{"compound": "LiSi2N3", "system": "(110) film, about 9 Å thick (on the ordered crystal's own axes), with Na for the outermost Li", "method": "WC", "ionization potential [eV]": 4.28}
{"compound": "ordered Na2S0.5Se0.5", "space_group": "#123", "system": "(101) surface, 15.3 Å slab", "method": "HSE06@PBE", "computed band gap [eV]": 3.11}
{"compound": "Ag2Ga2Se3S", "space_group": "C2", "method": "PBEsol", "volume [Å³ per atom]": 23.3}
{"compound": "rhombohedral dibismuth triselenide", "method": "vdW-DF", "computed band gap [eV]": 0.30, "experiment": "band gap = 0.27 eV (tetradymite, 298 K)"}
{"compound": "zinc-blende gallium(III) antimonide", "space_group": "#216", "method": "PET-MAD-S 1.6 (machine-learned potential)", "longitudinal speed of sound in a polycrystal [km/s]": 3.976, "transverse speed of sound in a polycrystal [km/s]": 2.286, "elastic Debye temperature [K]": 246.2, "experiment": "longitudinal speed of sound = 4.3 km/s, transverse speed of sound = 2.52 km/s, Debye temperature = 265 K (bulk value)"}
{"compound": "ordered In0.25Ga0.75As0.5Sb0.5", "space_group": "#38", "system": "neutral antimony on the arsenic site, 32-atom cell, chemical potentials of the pure elements", "method": "PBEsol", "remark": "doubtful: it includes the strain energy of another functional's geometry", "defect formation energy [eV]": 0.11}
{"compound": "ordered Na0.5Li0.5AgCl2", "space_group": "#25", "system": "neutral silver on the lithium site, supercell of 32 atoms", "method": "PBEsol", "mean outward shift of the defect site's first shell of neighbours [Å]": 0.079, "largest shift of a host atom [Å]": 0.105}
{"compound": "Fe2Co", "space_group": "R32", "system": "neutral Co vacancy, 24-atom cell, Fe-rich", "method": "PBEsol", "remark": "doubtful", "defect formation energy [eV]": 2.16}
{"compound": "ordered Sc0.5Al0.5N", "space_group": "#156", "system": "oxygen atom occupying a nitrogen lattice site (next to 3 Al and 1 Sc), 1 of 18 replaced", "method": "PBEsol", "lattice constant a [Å]": 3.313, "lattice constant c [Å]": 5.187, "mean distance from the doped site to its 4 nearest neighbours [Å]": 2.082, "change in volume per atom [%]": 0.488}
{"compound": "HfTiN2", "space_group": "P4/mmm", "method": "PBEsol", "remark": "doubtful: it includes the strain energy of another functional's geometry", "energy of formation [eV per atom]": -1.91}
{"compound": "ThNi2", "space_group": "Fd-3m", "system": "Pt substituting for Ni, 1 in 16", "method": "vdW-DF-cx", "density of states within about 0.4 eV of the Fermi level [states/eV per atom]": 1.018}
{"compound": "VMn2Al", "space_group": "#225", "method": "LDA", "remark": "doubtful", "density of states within about 0.4 eV of the Fermi level [states/eV per atom]": 0.863, "spin polarisation near the Fermi level [%]": -66.07, "largest spin moment on one atom [μB]": 1.450, "experiment": "ordered moment = 1.5 μB (for Mn, give or take 0.3, by neutron diffraction)"}
{"compound": "Hf2ZrS4TeSe", "space_group": "#8", "method": "HSE06@PBE", "computed band gap [eV]": 1.15}
{"compound": "L12 TaCo3", "space_group": "#221", "system": "(111) surface, 6.3 Å slab", "method": "PBE", "surface energy [J/m²]": 2.77}
{"compound": "HfZr4C2N3", "space_group": "Cm", "system": "B substituting for C (next to 2 Hf and 4 Zr), 1 in 6", "method": "PBE", "density of states within about 0.4 eV of the Fermi level [states/eV per atom]": 0.254}
{"compound": "CuPt-ordered Ga0.5Al0.5As", "system": "(11-20) surface, 8.1 Å slab", "method": "r2SCAN", "surface energy [J/m²]": 0.78}
{"compound": "Pb3HgSeTe3", "space_group": "#38", "method": "PBEsol", "shear modulus (Hill average) [GPa]": 17.11, "Young's modulus (Hill average) [GPa]": 43.34, "Poisson's ratio (Hill average)": 0.266, "longitudinal speed of sound in a polycrystal [km/s]": 2.533, "transverse speed of sound in a polycrystal [km/s]": 1.429, "elastic Debye temperature [K]": 149.4}
{"compound": "Cd3Hg2ZnTe6", "space_group": "#156", "system": "indium atom occupying a mercury lattice site (site 2 of 2), 25% In substitution", "method": "HSE06+D3(BJ)", "remark": "doubtful: the moment doesn't fit the electron count, so bands are partly filled on this k-mesh", "computed gap between filled and empty levels [eV]": 0.000, "net spin moment of the cell [μB]": 0.777, "largest spin moment on one atom [μB]": 0.165}
{"compound": "MoCrSiGe", "space_group": "#4", "system": "(001) surface, 14.5 Å slab", "method": "PBE", "mean distance to the nearest neighbour [Å]": 2.442, "distance between the film's outermost nuclei [Å]": 13.44, "shortest distance between two atoms [Å]": 2.351}
{"compound": "Li3As", "space_group": "Pm-3m", "system": "(111) surface, 9.1 Å film", "method": "r2SCAN", "work function [eV]": 3.76}
{"compound": "beta-cesium trichlorochromate(II)", "system": "(010) surface, 14.2 Å slab", "method": "PBE", "remark": "not the ground state", "computed band gap [eV]": 0.00}
{"compound": "ordered W0.5Mo0.5Te2", "space_group": "#51", "system": "two-dimensional structure, 1 layer thick", "method": "rev-vdW-DF2", "computed smallest direct gap [eV]": 1.111}
{"compound": "LiCuAg6O4", "space_group": "#23", "method": "MACE-MPA-0 (machine-learned potential)", "remark": "doubtful: the cell and its end members may not have kept one structure", "energy of mixing from LiAg3O2 and CuAg3O2 in the Ibam structure [meV/atom]": -4.624}
{"compound": "ordered In0.5Ga0.375Al0.125N", "space_group": "#8", "system": "neutral indium vacancy (site 1 of 4), 32-atom cell, chemical potentials of the pure elements", "method": "r2SCAN", "remark": "doubtful: it includes the strain energy of another functional's geometry", "defect formation energy [eV]": 6.28}